DFT results

- Hf4S5ClSe2 [P3m1], far pair: DFT (LDA) largest local spin magnetic moment μ$_{spin}$ 0.001 μB
- tetragonal RhCo$_{4}$ [I4/m, tetragonal]: DFT-PBEsol largest local spin magnetic moment μ$_{spin}$ 1.703 μB
- GeCr2SiSe6 [R3], sheet, 1 layer: DFT (LDA) largest local spin magnetic moment μ$_{spin}$ 2.819 μB
- rhombohedral NiBi$_{2}$TiS$_{6}$ [R3, rhombohedral]: DFT-PBE (remark: not the ground state) largest local spin magnetic moment μ$_{spin}$ 1.111 μB
- O'3-sodium nickel dioxide(100) surface, 10.0 Å thin film: DFT-PBEsol largest local spin magnetic moment μ$_{spin}$ 0.691 μB
- trigonal MnZnSe$_{2}$ [P3m1, trigonal]: DFT-PBEsol largest local spin magnetic moment μ$_{spin}$ 4.181 μB
- tetragonal K$_{2}$NiO$_{2}$ [I4/mmm, tetragonal], ε$_{biaxial}$ = -1%, strain plane (001): PBEsol+U largest local spin magnetic moment μ$_{spin}$ 1.413 μB
- monoclinic AlVSe$_{2}$S$_{2}$ [Pm, monoclinic], isolated sheet, 2-layer: PBE+D3(BJ) largest local spin magnetic moment μ$_{spin}$ 0.449 μB
- cubic Cs$_{2}$NaFeF$_{6}$(110) surface [Fm$\bar{3}$m, cubic], 6.1 Å thin film: DFT-PBEsol largest local spin magnetic moment μ$_{spin}$ 4.105 μB
- rhombohedral CoFe(11$\bar{2}$0) surface [R$\bar{3}$m, rhombohedral], 3.7 Å thin film: DFT-PBEsol largest local spin magnetic moment μ$_{spin}$ 2.842 μB
- orthorhombic calcium manganese oxide (CaMnO$_{3}$) [Pnma, orthorhombic]: DFT-PBEsol (remark: not the ground state) largest local spin magnetic moment μ$_{spin}$ 2.382 μB [experimental value: ordered moment 2.6 μB (for Mn)]
- cubic manganese(II) chromite (MnCr$_{2}$O$_{4}$) [F$\bar{4}$3m, cubic]: AM05 largest local spin magnetic moment μ$_{spin}$ 4.416 μB
- orthorhombic Cd$_{3}$CoSe$_{3}$S [Amm2, orthorhombic]: DFT-PBE largest local spin magnetic moment μ$_{spin}$ 2.342 μB, alloy formation enthalpy from the Amm2 parent compounds Cd$_{3}$CoS$_{4}$ and Cd$_{3}$CoSe$_{4}$ 17.94 meV/atom
- tetragonal Li$_{6}$VBr$_{7}$Cl [I4mm, tetragonal]: DFT-PBEsol largest local spin magnetic moment μ$_{spin}$ 2.497 μB
- trigonal magnesium silicon nitride (MgSiN$_{2}$) [P3m1, trigonal], neutral $\mathrm{V_{Si}}$, 36-atom simulation cell: DFT-PBEsol (remark: doubtful) largest local spin magnetic moment μ$_{spin}$ 1.115 μB
- rhombohedral Sb2Se3 [R-3m], neutral Se vacancy (6-fold site), 35-atom cell: r2SCAN+rVV10 largest local spin magnetic moment μ$_{spin}$ 0.000 μB
- tetragonal TiBrCl(100) surface [P4/nmm, tetragonal], 9.2 Å thin film: DFT-PBE largest local spin magnetic moment μ$_{spin}$ 1.470 μB
- triclinic Fe$_{3}$Al$_{2}$Si$_{3}$(100) surface [P$\bar{1}$, triclinic], 8.4 Å thin film: BLYP largest local spin magnetic moment μ$_{spin}$ 1.248 μB
- tetragonal MgAg$_{2}$SnS$_{4}$ [I$\bar{4}$, tetragonal], $\mathrm{Mo_{Sn}}$, 1 out of 4: DFT-PBEsol (remark: doubtful) largest local spin magnetic moment μ$_{spin}$ 1.353 μB
- KRbMn2F6 [Fm-3m]: DFT-PBEsol (remark: not the ground state) largest local spin magnetic moment μ$_{spin}$ 4.462 μB, polycrystalline shear modulus in the Voigt-Reuss-Hill approximation 31.97 GPa, Young's modulus (Voigt–Reuss–Hill average) 84.02 GPa, highest Gamma-point phonon wavenumber of the calculated cell 502.5 1/cm, alloy formation enthalpy from the Pm$\bar{3}$m parent compounds RbMnF$_{3}$ and KMnF$_{3}$ 0.731 meV/atom, Poisson's ratio (Hill) 0.314
- hexagonal RhCu(11$\bar{2}$0) surface [P$\bar{6}$m2, hexagonal], 4.0 Å thin film: DFT (LDA) (remark: doubtful) largest local spin magnetic moment μ$_{spin}$ 0.000 μB
- NiAs-type chromium(II) telluride: hybrid DFT (HSE06) largest local spin magnetic moment μ$_{spin}$ 3.970 μB [experimental value: ordered moment 2.45 μB (NiAs type, for Cr)]
- orthorhombic Al$_{6}$P$_{2}$AsSb$_{3}$ [Pmm2, orthorhombic], $\mathrm{Ru_{Al}}$ (site 5 of 6), 1 out of 24: r2SCAN+D3(BJ) largest local spin magnetic moment μ$_{spin}$ 0.612 μB
- hexagonal gadolinium sesquioxide(0001) surface [P$\bar{3}$m1, trigonal], 17.5 Å thin film: DFT (r2SCAN) largest local spin magnetic moment μ$_{spin}$ 6.835 μB